HSE06+D3 gives WOCl4 (tungsten oxytetrachloride) (I4, tetragonal) (remark: D3 may have made this false) an average volume per atom of 23.1 Å^3/atom. As measured, WOCl4 (I4) has a volume of 23.94 Å³/atom (diffraction).

r²SCAN predicts that Sr(N3)2 (strontium azide) (Fddd, orthorhombic) has an average volume per atom of 14.9 Å^3/atom.

rVV10 predicts that marcasite iron ditelluride (Pnnm, orthorhombic) has an average volume per atom of 22.2 Å^3/atom. In experiments on it, the volume is 21.44 Å³/atom (diffraction).

r2SCAN+rVV10 gives ferroelectric strontium bismuth niobate an average volume per atom of 13.6 Å^3/atom. In experiments on it, the volume is 13.53 Å³/atom (diffraction).

optB86b-vdW gives Li3NiCoMnO6 (C2, monoclinic) an average volume per atom of 8.4 Å^3/atom.

PBE0 gives ZrPd (Cmcm) an average volume per atom of 18.9 Å^3/atom.

AM05 gives CaB3O3(OH)5·4H2O (P21/c, monoclinic) (remark: it relaxed far from the starting structure) an average volume per atom of 8.2 Å^3/atom.

PBEsol, at 300 K with vibrations, on the crystal relaxed again in that gives rock-salt barium selenide an average volume per atom of 35.5 Å^3/atom. Measurements on it find a volume of 35.94 Å³/atom (diffraction).

HSEsol gives AlI3 (P21/c) an average volume per atom of 42.8 Å^3/atom. When it is measured, the volume is 41.17 Å³/atom (diffraction).

BEEF-vdW predicts that Re2C (P63/mmc, hexagonal) has an average volume per atom of 11.7 Å^3/atom.

PBE+D3 predicts that HgCr2S4 (mercury chromium sulfide) (Fd-3m, cubic) (remark: D3 may have made this false) has an average volume per atom of 19.0 Å^3/atom.

RPBE predicts that zinc-blende manganese sulfide has an average volume per atom of 21.7 Å^3/atom. Experimentally, MnS (F-43m) has a volume of 21.95 Å³/atom (diffraction).

r2SCAN+D3 gives Na (Im-3m) an average volume per atom of 36.1 Å^3/atom. In experiments on Na (Im-3m), the volume is 37.98 Å³/atom (78 K, diffraction).

r2SCAN+D4 gives BaTe4O9 (C2/c, monoclinic) an average volume per atom of 16.7 Å^3/atom. In experiments on it, the volume is 16.88 Å³/atom (293 K, diffraction).

HSEsol predicts that HoPt2 (Fd-3m) has an average volume per atom of 17.9 Å^3/atom. Experiment gives it a volume of 18.19 Å³/atom (diffraction).

rev-vdW-DF2 predicts that LiLuF4 (I41/a) has an average volume per atom of 11.7 Å^3/atom.

HSE06 predicts that LaTi2Al20 (Fd-3m, cubic) has an average volume per atom of 17.2 Å^3/atom. Experiment gives it a volume of 17.52 Å³/atom (298 K, diffraction).

PET-MAD (a learned potential that was trained on r2SCAN), at its own relaxed structure and not DFT's gives BeI2 (I41/acd) an average volume per atom of 34.5 Å^3/atom. When it is measured, the volume is 33.01 Å³/atom (diffraction).

r2SCAN0 predicts that cubic cadmium indium sulfide has an average volume per atom of 22.9 Å^3/atom. Experiment gives it a volume of 22.48 Å³/atom (diffraction).

PET-OMat (a learned potential that was trained on PBE), at its own relaxed structure and not DFT's predicts that cubic Laves phase PrPt2 has an average volume per atom of 20.0 Å^3/atom. Experiment gives PrPt2 (Fd-3m) a volume of 19.09 Å³/atom (diffraction).

RPBE gives orthorhombic CsPbBr3 (Pnma) an average volume per atom of 45.2 Å^3/atom. Experimentally, CsPbBr3 (Pnma) has a volume of 39.83 Å³/atom (diffraction).

RPBE predicts that Ca2AlTaO6 (P21/c, monoclinic) has an average volume per atom of 11.7 Å^3/atom.

r2SCAN0 gives YSi2 (P6/mmm) an average volume per atom of 18.8 Å^3/atom. In the lab, it shows a volume of 17.53 Å³/atom (diffraction).

revPBE predicts that chalcopyrite copper aluminum disulfide has an average volume per atom of 19.2 Å^3/atom. As measured, it has a volume of 18.57 Å³/atom (diffraction).

PBE predicts that matlockite-type bismuth oxyiodide has an average volume per atom of 28.3 Å^3/atom. Experiment gives it a volume of 24.34 Å³/atom (295 K, diffraction).

MS2 gives alpha-cesium antimony chloride (P321, trigonal) an average volume per atom of 34.2 Å^3/atom. In the lab, it shows a volume of 33.68 Å³/atom (diffraction).

optB88-vdW predicts that GdB6 (gadolinium hexaboride) (Pm-3m, cubic) has an average volume per atom of 9.9 Å^3/atom. Measurements on it find a volume of 9.93 Å³/atom (diffraction).

vdW-DF3-opt2 gives grossite (calcium dialuminate) an average volume per atom of 12.5 Å^3/atom. As measured, CaAl4O7 (C2/c) has a volume of 12.43 Å³/atom (diffraction).

r2SCAN+rVV10 gives kesterite copper zinc germanium sulfide (I-4, tetragonal) an average volume per atom of 18.3 Å^3/atom.

HSEsol gives Gd(NO3)(OH)2 (P21, monoclinic) an average volume per atom of 9.8 Å^3/atom. Measurements on it find a volume of 10.11 Å³/atom (296 K, diffraction).

HSE06 gives Pr2Te4O11 (C2/c, monoclinic) an average volume per atom of 15.9 Å^3/atom. In the lab, it shows a volume of 15.30 Å³/atom (diffraction).

r2SCANh gives barite-type lead sulfate an average volume per atom of 13.3 Å^3/atom.